{"compound": "manganese zinc arsenide Mn₂ZnAs₂", "space_group": "P3̄m1, #164", "method": "optB86b-vdW", "calculated E_g [eV]": 0.00}
{"compound": "pyrite-type SiAs₂", "system": "structure relaxed at the r²SCAN level", "method": "HSE06 hybrid DFT", "calculated E_g [eV]": 0.00}
{"compound": "CoGa₃ intermetallic", "space_group": "P4₂/mnm, #136", "method": "revTPSS", "enthalpy of formation [eV per atom]": -0.30, "experiment": "formation enthalpy -118 kJ/mol (give or take 0.023, by high-temperature direct synthesis calorimetry)"}
{"compound": "cubic Laves phase Fe₂Lu", "method": "BLYP", "magnetization M [μB/atom]": 1.05, "experiment": "saturation moment per atom 0.99 μB (C15)"}
{"compound": "orthorhombic I", "space_group": "Cmce, #64", "system": "at the r2SCAN+rVV10 geometry", "method": "TASK", "calculated E_g (direct) [eV]": 1.56, "experiment": "band gap 1.3 eV"}
{"compound": "pyrite-type MnSe₂", "method": "HSE06 hybrid DFT", "lattice parameter a [Å]": 6.452, "experiment": "a = 6.43 Å (cubic)"}
{"compound": "CsCl-type CsI", "space_group": "Pm-3m", "method": "r2SCAN+D3", "lattice parameter a [Å]": 4.564, "experiment": "a = 4.56 Å (CsCl type (B2), 298 K)"}
{"compound": "sillenite-type TiBi₁₂O₂₀", "method": "DFT (PBEsol)", "atomic volume [Å³ per atom]": 15.8, "experiment": "volume 16.09 Å³/atom (293 K, diffraction)"}
{"compound": "rock-salt YN", "space_group": "Fm3̄m, #225", "system": "structure relaxed at the r²SCAN level", "method": "B3LYP", "calculated E_g [eV]": 1.58, "experiment": "band gap 1.5 eV"}
{"compound": "M-type hexaferrite Fe₁₂BaO₁₉", "method": "DFT-LDA", "atomic volume [Å³ per atom]": 8.9, "experiment": "volume 10.75 Å³/atom (diffraction)"}
{"compound": "perovskite NiKF₃", "space_group": "Pm3̄m, #221", "method": "rev-vdW-DF2", "C33 [GPa]": 157, "C44 [GPa]": 35.2, "C66 [GPa]": 35.2}
{"compound": "cubic SrCl₂", "method": "r2SCAN0", "calculated E_g (direct) [eV]": 7.83, "experiment": "band gap 7.5 eV (Cl K and L2)"}
{"compound": "CoSb₂O₆", "space_group": "P4₂/mnm, #136", "method": "r2SCAN+D3", "m_spin(Co) [Bohr magnetons]": 2.56, "experiment": "ordered moment 3.3 μB (for Co, give or take 0.2, extrapolated to 0 K, by neutron diffraction)"}
{"compound": "CeRhIn₅ intermetallic", "space_group": "P4/mmm, #123", "method": "rVV10", "atomic volume [Å³ per atom]": 24.6}
{"compound": "brownmillerite Co₂Sr₂O₅", "space_group": "Ima2, #46", "method": "HSE06+D3", "m_spin(Co) [Bohr magnetons]": 2.92, "m_spin(O) [Bohr magnetons]": 0.28, "experiment": "ordered moment 3.12 μB (for Co, give or take 0.13, the larger of two, on the octahedral site, at 10 K, by neutron diffraction, on a powder)"}
{"compound": "cesium silver telluride CsAg₅Te₃", "space_group": "P4₂/mnm, #136", "system": "at the r2SCAN+rVV10 geometry", "method": "DD-RSH-CAM", "remark": "without spin–orbit coupling, which may invert its bands", "calculated E_g [eV]": 0.68}